{"formula": "MgCdZn₂O₄", "sg": "P3m1", "case": "ordered P3m1 structure with 20% unlike-atom pairs", "xc": "MACE-MPA-0 (machine-learned potential)", "volume per atom [A^3/atom]": 13}
{"formula": "YAgO3", "sg": "P63cm", "case": "at 16 GPa", "xc": "PBE", "volume per atom [A^3/atom]": 13}
{"formula": "BiS₂", "sg": "C2/m", "case": "+0.8% uniaxial strain parallel to [100]", "xc": "PBEsol", "volume per atom [A^3/atom]": 23}
{"formula": "La₂S₂Te", "sg": "I4/mmm", "case": "at 2 GPa", "xc": "SCAN", "volume per atom [A^3/atom]": 29}
{"formula": "GaSb", "sg": "R-3m", "xc": "PBEsol", "volume per atom [A^3/atom]": 29}
{"formula": "Ta₂W₃", "sg": "Fmmm", "xc": "PET-MAD-S 1.6 (machine-learned potential)", "volume per atom [A^3/atom]": 17}
{"formula": "MgCo₃C₂", "sg": "P6₄22", "xc": "PBE", "volume per atom [A^3/atom]": 10}
{"formula": "RuFe₂Pt", "sg": "P4/mmm", "case": "(001) biaxial strain, ε = +1%", "xc": "PBEsol", "volume per atom [A^3/atom]": 13}
{"formula": "γ-Si₃N₄", "xc": "PBE", "volume per atom [A^3/atom]": 8, "measured": "Si3N4 (P63/m): volume = 10.39 Å³/atom (200 K, diffraction)"}
{"formula": "Hf3Zr2N5", "sg": "R-3m", "case": "-1.5% uniaxial strain along [010]", "xc": "PET-OMat-S (machine-learned potential)", "volume per atom [A^3/atom]": 12}
{"formula": "GeSi₂O₆", "sg": "C2", "case": "+0.8% uniaxial strain parallel to [001]", "xc": "LDA", "volume per atom [A^3/atom]": 12}
{"formula": "LiMg₇", "sg": "P-6m2", "xc": "PBEsol", "volume per atom [A^3/atom]": 22}
{"formula": "Hf₂Zr₃O₁₀", "sg": "R-3m", "case": "-2% uniaxial strain parallel to [0001]", "xc": "PET-MAD-S 1.6 (machine-learned potential)", "volume per atom [A^3/atom]": 11}
{"formula": "GeSi₅N₈", "sg": "Pm", "case": "(010) biaxial strain, ε = +2.4%", "xc": "PBEsol", "volume per atom [A^3/atom]": 11}
{"formula": "SiGe", "sg": "Cm", "xc": "AM05", "volume per atom [A^3/atom]": 22}
{"formula": "pyrite-type PdS₂", "sg": "Pa-3", "xc": "r2SCAN", "volume per atom [A^3/atom]": 17, "measured": "PdS2 (Pbca): volume = 18.99 Å³/atom (diffraction)"}